With LDA, we obtain for In₃ScO₆ (No. 146) a calculated min. direct gap of 2.014 eV.
Calculations on 4H diamond (C) (+1.6% strain along [0001], no Poisson relaxation) with LDA yield a calculated min. direct gap of 5.020 eV. In experiments on unstrained C (diamond, Fd-3m), the smallest direct gap is 7.35 eV.
Calculations on Ga₅AlN₆ (No. 157) (ε_[112̄0] = -1%, uniaxial) with LDA yield a calculated min. direct gap of 2.030 eV.
Calculations on Pd3Nb2Se8 (Pbam) with HSE06@PBE yield a calculated min. direct gap of 1.198 eV.
With rev-vdW-DF2, we obtain for Ge₂HfZrO₆ (No. 160) (6 GPa) a calculated min. direct gap of 3.615 eV.
With HSE06@PBE, we obtain for CdBe₅Se₆ (No. 156) a calculated min. direct gap of 2.384 eV.
With LDA (VWN), we obtain for beta-InSe a calculated min. direct gap of 0.149 eV. As measured, it has a band gap of 1.34 eV (as the energy of the lowest free exciton, at 17 K, by optical absorption, on a single crystal).
Calculations on SnSi2Ge3 (Imm2) (+1.2% biaxial strain in the (001) plane) with PBE yield a calculated min. direct gap of 0.165 eV.
Calculations on 2H-WTe₂ with optB88-vdW yield a calculated min. direct gap of 0.883 eV.
Calculations on SnGeSiN₄ (No. 6) (under biaxial strain of -1% in the (001) plane) with PBE yield a calculated min. direct gap of 1.547 eV.
Calculations on HfSnS₂Se₂ (No. 156) (under biaxial strain of +1% in the (0001) plane) with HSE06@PBE yield a calculated min. direct gap of 1.624 eV.
With r2SCAN+rVV10, we obtain for a freestanding sheet of BP a calculated min. direct gap of 1.094 eV.